DFT results

Formula; Space group; Case; experimental value; Theory; Remark; Result
elpasolite Cs2LiLaCl6; -; -; -; GGA-PBEsol; without LO-TO splitting; ω_max(Γ) 276 1/cm
delafossite CuAlO2; #166; -3% biaxial strain in the (11-20) plane; unstrained CuAlO2 (R-3m): volume = 10.04 Å³/atom (diffraction); PET-MAD-S 1.6 (machine-learned potential); -; V/N 9 Å3/atom
AuCuIn2O4; P-6m2; at 4 GPa; -; GGA-PBEsol; -; frequency of the lowest Γ-point optical mode (negative values denote imaginary frequencies) 31.01 1/cm
Cd2ZnSeTe2; Cm; -; -; TASK; -; calculated direct band gap 1.948 eV